formula, symmetry, case, lab value, functional, volume [Å³ per atom]
TaWRu3Co3, P4mm, (001) in-plane biaxial strain of -0.75%, -, PET-MAD-S 1.6 (machine-learned potential), 12.9
CsCl-type ScMg, -, -, -, PBE, 23.3
InGaAs2, R-3m, -, -, PET-OMat-S (machine-learned potential), 21.6
Fe2As, P4/nmm, -, volume = 13.10 Å³/atom (diffraction), PBEsol, 12.4
TaWSn2S8, Pmm2, -, -, LDA, 20.1
PtPdGe, I-4m2, -, -, PBEsol, 16.3
Ti2TaNb3N6, Cm, (100) in-plane biaxial strain of +2.4%, -, PET-OMat-S (machine-learned potential), 11.0
Cr4MnFeB4, P4/m, uniaxial strain ∥ [001]: +1.5%, -, CHGNet 0.3.0 (machine-learned potential), 8.8
In3GaN4, P63mc, -, -, MACE-MPA-0 (machine-learned potential), 14.9
Ho5Ni2Bi, I4/mcm, -, -, PBE, 24.6
NiAs-type BaO, P63/mmc, -, -, rigid-ion Morse (force field), 20.9
L12 PtNi3, Pm-3m, at 6 GPa, -, PET-OMat-S (machine-learned potential), 11.8
Ga3AlP2As2, Amm2, -, -, GFN1-xTB (tight binding), 22.7
In2YAlN4, Ama2, -, -, r2SCAN, 14.7
HfSiS, P4/nmm, -, volume = 16.52 Å³/atom (diffraction), PET-MAD-S 1.6 (machine-learned potential), 16.6
Au3Cu3Sn2, Pm, -, -, PET-OMat-S (machine-learned potential), 17.4
CuBiO2, P4mm, -, -, r2SCAN, 14.6
Cu2GaAlTe4, I-4, uniaxial strain ∥ [100]: +2.4%, -, MACE-MPA-0+D3(BJ) (machine-learned potential), 27.3
La3Si2, P4/mbm, -, -, SevenNet-0 (machine-learned potential), 28.0
TiTaSi4, F222, -, -, LDA, 13.8
α-WB, I41/amd, -1.5% uniaxial strain along [001], unstrained WB (I41/amd): volume = 10.27 Å³/atom (diffraction), PET-OMAD-S (machine-learned potential), 10.2
HfSnS2Se2, P2/m, +3% biaxial strain in the (100) plane, -, LDA, 23.6
Ru2Ge3, P-4c2, -, volume = 14.76 Å³/atom (diffraction), SevenNet-0 (machine-learned potential), 15.7
HfTi3Si4, Pmmm, (010) in-plane biaxial strain of +1.5%, -, PBE, 15.6
Sn2Pb3Ge5, R3m, -, -, PET-OMAD-S (machine-learned potential), 30.4
GaIn3O6, R3, -, -, PET-MAD-S 1.6 (machine-learned potential), 11.9
AlCu, P-6m2, uniaxial strain ∥ [1-100]: -1%, unstrained AlCu (C2/m): volume = 14.03 Å³/atom (diffraction), PBEsol, 13.2
fresnoite (Ba2TiSi2O8), -, (100) in-plane biaxial strain of -1.5%, unstrained Ba2TiSi2O8 (P4bm): volume = 14.54 Å³/atom (diffraction), rigid-ion Morse (force field), 14.4
GeSi2O6, C222, (001) in-plane biaxial strain of -2.25%, -, rigid-ion Morse (force field), 14.6
Fe2PdNi, P3m1, at 5 GPa, -, PBEsol, 11.8
TiMoTe4, P-3m1, -, -, rev-vdW-DF2, 26.1
Ta2Nb4C3, P-3m1, -, -, PBE, 14.1